First-principles data

Q: What does r2SCAN meta-GGA give for ordered Y<sub>2</sub>Se<sub>0.5</sub>Te<sub>2.5</sub> in C2/m (biaxial ε<sub>∥</sub> = +2.4%, (010) plane)?
A: The E<sub>strain</sub> is 8.379 meV per atom and the average in-plane normal stress (+ tensile, − compressive) is 1.584 GPa.

Q: What does r2SCAN meta-GGA give for Cu<sub>2</sub>NiBa in R3m (biaxial ε<sub>∥</sub> = +2%, (0001) plane)?
A: The density of electronic states g(E) within roughly 0.2 eV on either side of the Fermi level is 0.543 states/eV per atom, the ⟨v<sub>F</sub>⟩ is 5.198 10⁵ m/s, the E<sub>strain</sub> is 8.491 meV per atom and the average in-plane normal stress (+ tensile, − compressive) is 3.423 GPa.

Q: What does GGA-PBEsol give for MnAl (manganese aluminum) in P4/mmm (uniaxial strain ∥ [001]: -2.25%)?
A: The theoretical energy band gap is 0.00 eV.

Q: What does MN12-SX give for Ga<sub>4</sub>InP<sub>2</sub>As<sub>3</sub> in Imm2?
A: The theoretical lowest direct bandgap is 1.190 eV.

Task: estimate the HSE06 hybrid DFT result for NiSr<sub>2</sub>O<sub>2</sub>Cl<sub>2</sub> in I4/mmm (ferromagnetic order) (remark: doubtful: the run may have ended in a false, metastable or unconverged electronic or spin state).
Answer: maximum local spin moment 0.009 μB

Q: What does LDA (VWN) give for W2CoAl3 in R-3m (-3% biaxial strain in the (0001) plane)?
A: The density of electronic states g(E) within roughly 0.2 eV on either side of the Fermi level is 0.302 states/eV per atom.

Task: estimate the TASK result for Cd<sub>6</sub>Mg<sub>2</sub>S<sub>7</sub>Se in P3m1.
Answer: electron effective mass 0.25 m_e

Q: What does HSE12s give for Ga<sub>2</sub>Mn<sub>5</sub>Ge in I-4m2 (biaxial ε<sub>∥</sub> = +2%, (001) plane) (remark: not the ground state; doubtful: the result may owe much to the strain of another method's geometry)?
A: The density of electronic states g(E) within roughly 0.4 eV on either side of the Fermi level is 0.395 states/eV per atom and the maximum local spin moment is 4.187 μB.

Q: What does EAM (force field) give for Ni4Ag5 in I4/mmm?
A: The elastic constant C<sub>44</sub> is 57.00 GPa, the ν (Hill average) is 0.356, the longitudinal sound speed in the polycrystalline material is 4.161 km s⁻¹, the speed of sound (shear waves, polycrystal) is 1.968 km s⁻¹ and the Θ<sub>D</sub> (elastic) is 268.1 K.

Q: What does rVV10 give for Al<sub>3</sub>ScS<sub>4</sub>F<sub>4</sub> in P3m1 (fixed Al<sub>3</sub>GaS<sub>4</sub>F<sub>4</sub> cell)?
A: The hole effective mass (harmonic mean over directions) is 2.634 m_e, the polycrystalline shear modulus in the Voigt-Reuss-Hill approximation is 13.54 GPa, the isotropic Young's modulus in the Voigt–Reuss–Hill (VRH) scheme is 36.51 GPa, the elastic constant C<sub>11</sub> is 83.01 GPa and the elastic constant C<sub>12</sub> is 40.92 GPa.

Q: What does PBEsol+DMFT give for YRu4Si6 in I-42m (-4.5% uniaxial strain along [110], other dimensions held)?
A: The maximum PM-phase persistent d-shell moment is 0.071 μB, the maximum equal-time d-shell moment is 1.407 μB and the effective mass enhancement is 1.058.

Q: What does rVV10 give for C4HN5 in P21/c (+2.4% biaxial strain in the (010) plane)?
A: The volume per atom is 12.5 A^3/atom.
Measurements on unstrained C4HN5 (P21/c) find a volume of 12.72 Å³/atom (200 K, diffraction).

Task: estimate the PBEsol+DMFT result for GaZnTiZr in I-4m2 (biaxial ε<sub>∥</sub> = -2.4%, (001) plane).
Answer: maximum PM-phase persistent d-shell moment 0.294 μB, maximum equal-time d-shell moment 1.676 μB and effective mass enhancement 1.178

Q: What does LDA (VWN) give for TiZr<sub>4</sub>YGe<sub>4</sub> in P4/m?
A: The density of electronic states g(E) within roughly 0.2 eV on either side of the Fermi level is 0.954 states/eV per atom.

Task: estimate the MS0 result for PdCo<sub>3</sub> in P-6m2 (spin polarization neglected).
Answer: density of electronic states g(E) within roughly 0.2 eV on either side of the Fermi level 2.424 states/eV per atom, ⟨v<sub>F</sub>⟩ 1.961 10⁵ m/s and relative energy (reference: run with ferromagnetic initial moments) 706.2 meV per Co atom

Q: What does r2SCAN meta-GGA give for AlIrO<sub>4</sub> in I4<sub>1</sub>md (uniaxial strain ∥ [110]: +2%)?
A: The volume per atom is 9.8 A^3/atom.

Q: What does r2SCAN+D3(BJ) give for C<sub>5</sub>H<sub>4</sub>N<sub>2</sub>O<sub>3</sub>S<sub>2</sub> in P-1 (at p = 1 GPa)?
A: The electron effective mass is 2.13 m_e.

Q: What does SevenNet-0+D3(BJ) (machine-learned potential) give for ScSiTe<sub>3</sub> in R-3 (remark: without LO-TO splitting)?
A: The ω<sub>max</sub>(Γ) is 443 cm^-1.

Task: estimate the HSE06 hybrid DFT result for Sr8SnPbO12 in R-3 (+2% uniaxial strain along [11-20]).
Answer: onset of the high-absorption region (α ≥ 10/μm) 4.442 eV, reflectivity at 589 nm 10.06 %, refractive index n (λ = 589 nm) 1.929, absorption index k at 589 nm 0.000, refractive index n (λ = 193 nm) 2.354 and absorption index k at 193 nm 0.451

Q: What does GGA-PBEsol give for Ni2Cu7Sn3 in P3m1?
A: The density of electronic states g(E) within roughly 0.4 eV on either side of the Fermi level is 0.320 states/eV per atom.

Q: What does GGA-PBEsol give for wolframite-type gallium tantalate in P2/c (biaxially strained by +2% in the (010) plane, cell otherwise fixed) (remark: doubtful: two programs disagree under PBEsol)?
A: The E<sub>strain</sub> is 12.65 meV per atom.

Task: estimate the PET-OMat-S (machine-learned potential) result for NiFe<sub>2</sub> in P-3m1.
Answer: volume per atom 11.4 A^3/atom

Task: estimate the vdW-DF-C09 result for ZnAu<sub>6</sub>Sc in P4/mmm.
Answer: density of electronic states g(E) within roughly 0.2 eV on either side of the Fermi level 0.439 states/eV per atom

Q: What does r2SCAN meta-GGA give for ordered Hf<sub>0.75</sub>Zr<sub>0.25</sub>O<sub>2</sub> in P-42m?
A: The minimum optical phonon frequency ω<sub>min</sub> at the Γ point (imaginary modes negative) is 65.29 cm^-1, the ⟨ε<sub>∞</sub>⟩ is 4.815, the polarization-averaged long-wavelength refractive index is 2.194 and the double refraction (n<sub>e</sub> − n<sub>o</sub>) is -0.115.